Within r2SCAN+rVV10, Ag18Ba3K2 (P6/mmm) is found to have a volume of 28 Å³/atom.

Li7VAs4 (C2/c) was studied in r2SCAN+rVV10, where its volume equals 18 Å³/atom.

Within r2SCAN+rVV10, Ta4Se9 (R3m) is found to have a volume of 26 Å³/atom.

Ta3B2C2 (P63/mmc) was studied in r2SCAN, where its volume equals 10 Å³/atom.

Cs12Ag6BiTa5Te24 (F222) was studied in r2SCAN+rVV10, where its volume equals 40 Å³/atom.

GaCo4Fe3 (P4/mmm) was studied in r2SCAN, where its volume equals 11 Å³/atom.

LaLuYO4HSe (R-3m) was studied in optB86b-vdW, where its volume equals 15 Å³/atom.

Within r2SCAN+rVV10, ordered Hg0.25Cd0.75Se2 (R-3) is found to have a volume of 25 Å³/atom.

Zr4RbN5 (R-3m) was studied in r2SCAN+rVV10, where its volume equals 14 Å³/atom.

ordered CuIn0.75Al0.25Se2 (P1) was studied in r2SCAN+rVV10, where its volume equals 23 Å³/atom.

MgZnO2 (P4/mmm) was studied in r2SCAN, where its volume equals 10 Å³/atom.

InLiF4 (Pbcn) was studied in r2SCAN+rVV10, where its volume equals 11 Å³/atom. Experiment gives InLiF4 (Pbcn) a volume of 11.54 Å³/atom (diffraction).

Within r2SCAN, TcO5P (P4/n) is found to have a volume of 12 Å³/atom.

Y5Ru3 (P4/ncc) was studied in r2SCAN, where its volume equals 23 Å³/atom.

Within r2SCAN, CuIr31 (Pm-3m) (without spin polarization) is found to have a volume of 14 Å³/atom.

Co2KS2 (I4/mmm) was studied in r2SCAN, where its volume equals 18 Å³/atom.

Within r2SCAN+rVV10, disilver oxalate (P21/c) is found to have a volume of 12 Å³/atom. Measurements on it find a volume of 12.44 Å³/atom (300 K, diffraction).

Within r2SCAN, IrCu2Zn5 (P4/mmm) is found to have a volume of 13 Å³/atom.

Within r2SCAN, RuNiLa (Imma) is found to have a volume of 18 Å³/atom.

Within r2SCAN+rVV10, half-Heusler TiFeTe is found to have a volume of 16 Å³/atom.

Within r2SCAN, MgNd2SiO6 (P21/c) is found to have a volume of 11 Å³/atom.

Sc4Zr5C6N2HF (R3m) was studied in r2SCAN, where its volume equals 12 Å³/atom.

PaCa2N3 (C2/c) was studied in r2SCAN, where its volume equals 15 Å³/atom.

AlNaTeS (C2/c) was studied in r2SCAN+rVV10, where its volume equals 28 Å³/atom.

Cs2GeSi (C2/c) was studied in r2SCAN+rVV10, where its volume equals 39 Å³/atom.

Within PBE0, BiY2O3Cl3 (P21/m) is found to have a volume of 20 Å³/atom.

Within r2SCAN, CuNi2S4 (Fd-3m) is found to have a volume of 16 Å³/atom.

Within r2SCANh, Sr8Ag7CuAs8O32 (C2) is found to have a volume of 15 Å³/atom.

Within r2SCAN, BiTaHf2 (P4/nmm) is found to have a volume of 24 Å³/atom.

Within r2SCAN, ordered Ta4Ge0.5Si0.5Sb2N (I422) is found to have a volume of 19 Å³/atom.

Within r2SCAN+rVV10, Cu57S8 (P4mm) is found to have a volume of 13 Å³/atom.

Within r2SCAN+U+rVV10, gallium orthovanadate (Cmcm) is found to have a volume of 11 Å³/atom.